Measurements on TiIrGe (Pnma) find an electron–phonon coupling constant of 0.48 (polycrystal, by McMillan's formula, McMillan formula from Tc and Debye temperature). Calculations on TiIrGe (space group F-43m) with r²SCAN (remark: doubtful) yield an electron-phonon coupling constant λ of 1.507 and an electron MFP at 300 K of 0.847 nm.